{"formula": "β-diniobium nitride", "sg": "P-31m, No. 162", "xc": "PET-OMAD-S (machine-learned potential)", "mean atomic volume [A^3/atom]": 13}
{"formula": "SrCo2As2", "sg": "I4/mmm, No. 139", "xc": "PET-OMat-S (machine-learned potential)", "mean atomic volume [A^3/atom]": 18}
{"formula": "Y6TaNbO14", "sg": "C2/m", "xc": "PBE", "mean atomic volume [A^3/atom]": 13}
{"formula": "vacancy-ordered double perovskite Cs2PbCl6", "sg": "Fm-3m", "measured": "volume 31.39 Å³/atom (diffraction)", "xc": "PET-MAD-S 1.6 (machine-learned potential)", "mean atomic volume [A^3/atom]": 33}
{"formula": "cubic cadmium selenide", "sg": "F-43m, No. 216", "measured": "CdSe (P63mc): volume 28.05 Å³/atom (diffraction)", "xc": "PET-MAD-S 1.6+D3(BJ) (machine-learned potential)", "mean atomic volume [A^3/atom]": 28}
{"formula": "ZrTiSi2", "sg": "Pmc21, No. 26", "xc": "PBE", "mean atomic volume [A^3/atom]": 16}
{"formula": "Na5Ag3Se4", "sg": "P-43m, No. 215", "xc": "r²SCAN", "mean atomic volume [A^3/atom]": 24}
{"formula": "ZnGeTe3", "sg": "Pm", "xc": "PBEsol", "mean atomic volume [A^3/atom]": 28}
{"formula": "TaNbC2", "sg": "P-6m2, No. 187", "xc": "PBEsol", "mean atomic volume [A^3/atom]": 11}
{"formula": "rock-salt SnSe", "sg": "Fm-3m", "measured": "volume 27.27 Å³/atom (diffraction)", "xc": "PBEsol", "mean atomic volume [A^3/atom]": 26}
{"formula": "rock-salt rubidium fluoride", "measured": "volume 22.43 Å³/atom (diffraction)", "xc": "SevenNet-0 (machine-learned potential)", "mean atomic volume [A^3/atom]": 23}
{"formula": "InGa2AlAs2N2", "sg": "Cm, No. 8", "xc": "PET-OMAD-S (machine-learned potential)", "mean atomic volume [A^3/atom]": 17}
{"formula": "Ta2Ga3", "sg": "P4/m, No. 83", "xc": "PBEsol", "mean atomic volume [A^3/atom]": 16}
{"formula": "SrSnN2", "sg": "P4/nmm, No. 129", "xc": "PBE", "mean atomic volume [A^3/atom]": 17}
{"formula": "CaHfTe3", "sg": "Pnma", "xc": "PBEsol", "mean atomic volume [A^3/atom]": 30}
{"formula": "Al3GaN4", "sg": "P-43m, No. 215", "xc": "PBEsol", "mean atomic volume [A^3/atom]": 11}
{"formula": "Cs2LiGaF6", "sg": "P-3m1, No. 164", "measured": "volume 17.20 Å³/atom (diffraction)", "xc": "PBEsol", "mean atomic volume [A^3/atom]": 17}
{"formula": "CdHgSSe", "sg": "R3m, No. 160", "xc": "PBE", "mean atomic volume [A^3/atom]": 29}
{"formula": "RuIr", "sg": "P4/mmm", "xc": "PBEsol", "mean atomic volume [A^3/atom]": 14}
{"formula": "W2MoS3Se3", "sg": "Cm, No. 8", "xc": "LDA", "mean atomic volume [A^3/atom]": 18}
{"formula": "wurtzite SiGe", "sg": "P63mc, No. 186", "xc": "GFN1-xTB (tight binding)", "mean atomic volume [A^3/atom]": 23}
{"formula": "antifluorite rubidium sulphide", "measured": "volume 37.31 Å³/atom (diffraction)", "xc": "optB88-vdW", "mean atomic volume [A^3/atom]": 39}
{"formula": "ilmenite-type MgSnO3", "sg": "R-3", "xc": "MACE-MPA-0 (machine-learned potential)", "mean atomic volume [A^3/atom]": 12}
{"formula": "MnFePBr", "sg": "Pmm2, No. 25", "xc": "rVV10", "mean atomic volume [A^3/atom]": 19}